Computed values

According to DFT-PBEsol, MnSiN2 (P63/mmc) (remark: not the ground state) has a bulk modulus of 200 GPa. According to DFT-r2SCAN, YNi₄SnAl₂ (R3̄m) (lattice fixed to that of YNi₄GaAl₂) has a bulk modulus of 147 GPa. At the GAM level, Cd₅ZnS₄Te₂ (P3m1) shows a bulk modulus of 40 GPa. Experiment gives Ni3Al (Pm-3m) a bulk modulus of 173.9 GPa (single crystal). At the DFT-PBEsol level, trinickel aluminide (I4/mmm) shows a bulk modulus of 202 GPa. Experiment gives Bi (R-3m) a bulk modulus of 31.3 GPa (cast). According to PBEsol+D3(BJ), simple cubic bismuth has a bulk modulus of 60 GPa. According to SevenNet-0 (machine-learned potential), BeNa2GeO4 (I-4) (on the lattice of BeAg2GeO4) has a bulk modulus of 70 GPa. At the SOGGA level, In4AlP2Sb3 (Imm2) shows a bulk modulus of 54 GPa. At the DFT-r2SCAN level, MnPd₃Ni₁₂ (P4/mmm) shows a bulk modulus of 200 GPa. According to PET-OMat-S (machine-learned potential), ScZrCoSi₂ (C2/m) has a bulk modulus of 138 GPa. According to MACE-MPA-0 (machine-learned potential), Ta₆PtAl₂ (P6̄2m) has a bulk modulus of 213 GPa. According to PET-MAD-S 1.6 (machine-learned potential), Hf₂Ta₃As₄ (Cm) has a bulk modulus of 107 GPa. At the SevenNet-0 (machine-learned potential) level, SrCd₃Al₂ (P6/mmm) (lattice fixed to that of SrAg₃Al₂) shows a bulk modulus of 94 GPa. According to DFT-r2SCAN, MgMnRu₂ (R3̄m) has a bulk modulus of 166 GPa. At the r²SCAN+rVV10 level, MnGeSe₄ (C2/m) (lattice fixed to that of MnGeS₄) shows a bulk modulus of 80 GPa. At the PET-OMat-S (machine-learned potential) level, La₃IrCuNiAl₃ (P6̄2m) shows a bulk modulus of 73 GPa. At the PET-OMat-S (machine-learned potential) level, TaMnIrRh (I4̄m2) (remark: doubtful: it relaxed to a cell whose proportions differ from the given one's by over 8%) shows a bulk modulus of 200 GPa.